Q: What does r²SCAN+rVV10 give for gold(I) fluoride [I4/mmm, #139]?
A: The crystallographic density Dx is 11.63 g cm⁻³ and the length of lattice vector a is 3.432 Å.

Q: What does DFT (PBEsol) give for BaGeF4 [P4/mmm, #123]?
A: The crystallographic density Dx is 4.892 g cm⁻³, the avg. NN distance rNN is 2.451 Å, the length of lattice vector a is 4.069 Å, the lattice parameter c is 5.863 Å and the mean distance between the germanium site and the 8 closest atoms is 2.421 Å.

Q: What does r2SCAN meta-GGA give for BaCaOsO6 [P3]?
A: The crystallographic density Dx is 6.476 g cm⁻³, the avg. NN distance rNN is 2.003 Å, the length of lattice vector a is 5.559 Å, the lattice parameter c is 4.442 Å, the average bond length from Ca to its 6 closest atoms is 2.459 Å and the average bond length from Ba to its 6 closest atoms is 2.724 Å.

Measurements on Ba3MgTa2O9 (P-3m1) find a density of 7.637 g/cm³ (hexagonal perovskite, ceramic, X-ray density) and a = 5.774, c = 7.094 Å (1:2 ordered hexagonal perovskite).
Task: estimate the HSE06 hybrid DFT result for 1:2 ordered perovskite barium magnesium tantalate.
Answer: crystallographic density Dx 7.642 g cm⁻³, avg. NN distance rNN 2.160 Å, length of lattice vector a 5.773 Å, lattice parameter c 7.094 Å and mean distance between the magnesium site and the 6 closest atoms 2.126 Å

Measurements on CaSnO3 (Pm-3m) find a = 3.8 Å (diffraction). Measurements on CaSnO3 (perovskite type, Pnma) find a density of 5.572 g/cm³ (X-ray cell volume).
Q: What does HSE06 hybrid DFT give for cubic perovskite calcium stannate?
A: The crystallographic density Dx is 5.296 g cm⁻³, the avg. NN distance rNN is 2.175 Å, the length of lattice vector a is 4.017 Å and the mean distance between the calcium site and the 12 closest atoms is 2.841 Å.

Q: What does r2SCAN meta-GGA give for PbSnMg2PAs3 [P1, #1]?
A: The crystallographic density Dx is 4.719 g cm⁻³, the avg. NN distance rNN is 2.580 Å, the length of lattice vector a is 6.053 Å, the cell parameter along the b axis is 6.096 Å, the lattice parameter c is 7.376 Å and the average bond length from Sn to its 4 closest atoms is 2.594 Å.

Task: estimate the r2SCAN meta-GGA result for ZnScCd2 [F-43m, #216].
Answer: crystallographic density Dx 7.264 g cm⁻³, avg. NN distance rNN 2.919 Å, length of lattice vector a 6.742 Å and mean distance between the cadmium site and the 8 closest atoms 2.919 Å

Q: What does r2SCAN meta-GGA give for LiIn4F5 [I4/m]?
A: The crystallographic density Dx is 5.585 g cm⁻³, the avg. NN distance rNN is 2.220 Å, the length of lattice vector a is 9.164 Å, the lattice parameter c is 3.974 Å and the mean distance between the indium site and the 6 closest atoms is 2.738 Å.

Q: What does r2SCAN meta-GGA give for InLa2N [P6_3/mmc, #194]?
A: The crystallographic density Dx is 6.551 g cm⁻³, the avg. NN distance rNN is 2.833 Å, the length of lattice vector a is 3.734 Å, the lattice parameter c is 17.07 Å and the mean distance between the lanthanum site and the 3 closest atoms is 2.592 Å.

Task: estimate the r2SCAN meta-GGA result for AlNb5C2 [P-6m2, #187].
Answer: crystallographic density Dx 7.155 g cm⁻³, avg. NN distance rNN 2.376 Å, length of lattice vector a 3.084 Å, lattice parameter c 14.53 Å and mean first-shell distance at the Nb site 2.629 Å

Q: What does r²SCAN+D3(BJ) give for Bi8Te3S9 [Pm]?
A: The crystallographic density Dx is 7.054 g cm⁻³, the avg. NN distance rNN is 2.693 Å, the length of lattice vector a is 11.29 Å, the cell parameter along the b axis is 4.085 Å, the lattice parameter c is 11.96 Å and the conventional unit cell angle β is 90.48 deg.

Task: estimate the DFT (PBEsol) result for NiBaS3 [P6_3/mmc, #194].
Answer: crystallographic density Dx 4.740 g cm⁻³, avg. NN distance rNN 2.459 Å, length of lattice vector a 6.450 Å, lattice parameter c 5.683 Å and mean distance between the sulfur site and the 2 closest atoms 2.267 Å

Task: estimate the r2SCAN meta-GGA result for PbTi4Ge [P-6m2, #187].
Answer: crystallographic density Dx 7.533 g cm⁻³, avg. NN distance rNN 2.681 Å, average bond length from Ge to its 11 closest atoms 2.873 Å and average bond length from Pb to its 11 closest atoms 2.898 Å

Task: estimate the r2SCAN meta-GGA result for BaRh2Cu [R-3m].
Answer: crystallographic density Dx 7.438 g cm⁻³, avg. NN distance rNN 2.637 Å, length of lattice vector a 4.378 Å, lattice parameter c 16.41 Å and mean distance between the copper site and the 6 closest atoms 2.536 Å

Q: What does r2SCAN meta-GGA give for Ag4TiY [Cmmm, #65]?
A: The crystallographic density Dx is 8.200 g cm⁻³, the avg. NN distance rNN is 2.891 Å, the length of lattice vector a is 5.064 Å, the cell parameter along the b axis is 9.051 Å, the lattice parameter c is 5.022 Å and the mean distance between the titanium site and the 10 closest atoms is 2.952 Å.

Task: estimate the r2SCAN meta-GGA result for Sc2PSe [P4/mmm, #123].
Answer: crystallographic density Dx 4.246 g cm⁻³, avg. NN distance rNN 2.690 Å, length of lattice vector a 3.811 Å, lattice parameter c 5.381 Å and mean distance between the phosphorus site and the 6 closest atoms 2.693 Å

Q: What does r2SCAN meta-GGA give for BiTaBaO6 [P312, #149]?
A: The crystallographic density Dx is 6.915 g cm⁻³, the avg. NN distance rNN is 2.093 Å, the length of lattice vector a is 5.515 Å, the lattice parameter c is 5.681 Å and the mean distance between the tantalum site and the 6 closest atoms is 1.999 Å.

Task: estimate the DFT (PBEsol) result for GaB2P3 [Imm2, #44].
Answer: crystallographic density Dx 3.648 g cm⁻³, avg. NN distance rNN 2.026 Å, length of lattice vector a 3.370 Å, cell parameter along the b axis 10.20 Å, lattice parameter c 4.880 Å and mean distance between the boron site and the 4 closest atoms 1.997 Å

Task: estimate the DFT (PBEsol) result for Cd2Br3Cl3 [C2].
Answer: crystallographic density Dx 3.354 g cm⁻³, avg. NN distance rNN 2.473 Å, length of lattice vector a 12.03 Å, cell parameter along the b axis 6.218 Å, lattice parameter c 9.180 Å and conventional unit cell angle β 124.6 deg

Q: What does r2SCAN meta-GGA give for CuBa2Se3 [Immm, #71]?
A: The crystallographic density Dx is 5.249 g cm⁻³, the avg. NN distance rNN is 2.708 Å, the length of lattice vector a is 4.498 Å, the cell parameter along the b axis is 5.041 Å, the lattice parameter c is 16.05 Å and the mean first-shell distance at the Se site is 2.469 Å.

Task: estimate the HSE06 hybrid DFT result for InCd2AuS4 [I-42m, #121].
Answer: crystallographic density Dx 5.552 g cm⁻³, avg. NN distance rNN 2.503 Å, length of lattice vector a 5.861 Å, lattice parameter c 11.58 Å and mean distance between the gold site and the 4 closest atoms 2.539 Å

In experiments on Rb2ZrCl6 (Fm-3m), the density is 2.94 g/cm³ (298 K).
Q: What does HSE06+D3 give for rubidium hexachlorozirconate [R-3, #148]?
A: The crystallographic density Dx is 2.896 g cm⁻³, the avg. NN distance rNN is 2.721 Å, the length of lattice vector a is 7.273 Å, the lattice parameter c is 17.83 Å and the mean distance between the rubidium site and the 6 closest atoms is 3.630 Å.

Q: What does DFT (PBEsol) give for RhW [P4/nmm, #129]?
A: The crystallographic density Dx is 16.30 g cm⁻³, the avg. NN distance rNN is 2.673 Å, the length of lattice vector a is 3.831 Å, the lattice parameter c is 7.960 Å and the mean distance between the rhodium site and the 12 closest atoms is 2.725 Å.

Task: estimate the DFT (PBEsol) result for Mn3Ti5Ge4 [C2/m, #12].
Answer: crystallographic density Dx 6.689 g cm⁻³, avg. NN distance rNN 2.514 Å, length of lattice vector a 5.067 Å, cell parameter along the b axis 13.48 Å, lattice parameter c 5.066 Å and conventional unit cell angle β 94.71 deg